* Al2NiRu (#123), (110) biaxial strain, ε = +2%: PET-MAD-S 1.6 (machine-learned potential) total energy per atom referenced to zero strain 11.57 meV per atom, mean in-plane stress σ∥ (positive = tensile) 7.061 GPa
* IrNi7Si8 (Cm), +1% biaxial strain in the (001) plane: PET-OMat-S (machine-learned potential) total energy per atom referenced to zero strain 2.113 meV per atom, mean in-plane stress σ∥ (positive = tensile) 2.627 GPa
* GeBr4 (P-43m), +4.5% biaxial strain in the (001) plane: DFT-LDA electron effective mass 0.40 mₑ
* N2TaZr (#187): GGA-PBEsol (remark: doubtful) Fermi velocity averaged over the Fermi surface 4.558 10⁵ m/s
* Ag2AuRu (#25): PET-OMat-S (machine-learned potential) V/N 16.7 A^3/atom
* Co2NiPd (#166), (0001) biaxial strain, ε = -3%: GGA-PBEsol net magnetization 1.03 μ_B/atom
* cubic CdF3K: HSE06 hybrid DFT computed smallest direct gap 6.686 eV
* Ga3PAs2 (Imm2), +3.38% shear strain between [010] and [100]: GLLB-SC computed E_gap 1.51 eV
* B2 MgSc (Pm-3m): GGA-PBEsol crystal density 2.541 g/cm³, average nearest-neighbour interatomic distance 3.086 Å, unit cell dimension a 3.564 Å, mean distance d_avg of the 8 nearest atoms from the Sc site 3.086 Å [lab value: a = 3.597 Å (CsCl type, 298 K)]
* Cs3NbO8 (#121): GGA-PBE modulus of rigidity (Hill average) 9.89 GPa, Young's modulus (Voigt–Reuss–Hill average) 26.13 GPa, c11 53.43 GPa, c12 17.07 GPa, c13 14.14 GPa
* GaInS2 (#187): DFT-LDA V/N 22.6 A^3/atom
* SiSn2 (#74), ε_[010] = -0.5%, uniaxial: vdW-DF V/N 32.5 A^3/atom
* As2Fe2Sr (#139): MACE-MPA-0 (machine-learned potential) heat of formation -0.54 eV per atom
* FeTe (Cmcm): GGA-PBEsol heat of formation 0.03 eV per atom
* In3P2As (P3m1): DFT-LDA V/N 25.7 A^3/atom
* RuWMo2 (Fm-3m): SevenNet-0 (machine-learned potential) (remark: without LO-TO splitting) ω_max(Γ) 112 1/cm
* As3Cd6P (#166): GGA-PBE V/N 26.6 A^3/atom
* Al2Ga3In3P8 (#156): GGA-PBE heat of formation -0.36 eV per atom
* CdF2 (#136): HSE06 hybrid DFT computed E_gap 4.94 eV [lab value: CdF2 (Fm-3m): band gap 8.0 eV (approximate)]
* Bi3Br2Ca6Cl (#157): LAK (remark: doubtful: it includes the strain energy of another functional's geometry) heat of formation -1.42 eV per atom
* α-cristobalite SiO2 (P43212), -1% uniaxial strain along [110]: PBE+D4 computed smallest direct gap 5.443 eV [lab value: unstrained SiO2 (P42/mnm): optical gap 8.75 eV (single crystal, 290 K, optical absorption threshold)]
* CeTe3, sheet, +2% biaxial strain in its plane: r²SCAN+rVV10 (remark: doubtful) D(E) averaged from about 0.2 eV below to about 0.2 eV above EF 0.471 states/eV per atom, spin polarization around the Fermi energy 55.52 %
* CCd2K4S2 (#123), P = 1.5 GPa: r2SCAN meta-GGA D(E) averaged from about 0.2 eV below to about 0.2 eV above EF 0.445 states/eV per atom
* SnSi7 (Cm), +3% uniaxial strain along [100]: GFN1-xTB (tight binding) total energy per atom referenced to zero strain 6.523 meV per atom, uniaxial stress (+ tensile, − compressive) 3.043 GPa
* PtSn4 (#68), (001) biaxial strain, ε = -2.4%: r2SCAN meta-GGA unit cell dimension a 6.314 Å, b 11.25 Å, lattice parameter c 6.543 Å, crystal density 9.574 g/cm³, average nearest-neighbour interatomic distance 2.779 Å, shortest bond length from Sn to its first coordination sphere 2.779 Å [lab value: PtSn4 (orthorhombic PtSn4, Ccce): a = 6.418, b = 11.366, c = 6.384 Å (Ccce setting, diffraction refinement, on the paper's own axes)]
* HfO8Zr3 (#38), (001) biaxial strain, ε = -1%: GGA-PBEsol harmonic mean of the directional hole effective masses 1.219 mₑ
* CsEuI3 (#194): PBE+U V/N 53.1 A^3/atom
* KInP2S7 (C2): MACE-MPA-0 (machine-learned potential) V/N 26.5 A^3/atom [lab value: volume 24.74 Å³/atom (diffraction)]
* CdMgTe2 (#156), P = 2 GPa: optB88-vdW harmonic mean of the directional hole effective masses 0.309 mₑ
* O6Pb2ScV (#38): RPBE harmonic mean of the directional hole effective masses 0.692 mₑ
* O5SnW (#38), (010) biaxial strain, ε = -1%: GGA-PBEsol (remark: doubtful: the gap is so narrow that the bands may be crossed or inverted) computed E_gap 0.02 eV
* FeNiPt (#156), (0001) in-plane biaxial strain of +2%, no out-of-plane cell relaxation: PW91 computed E_gap 0.00 eV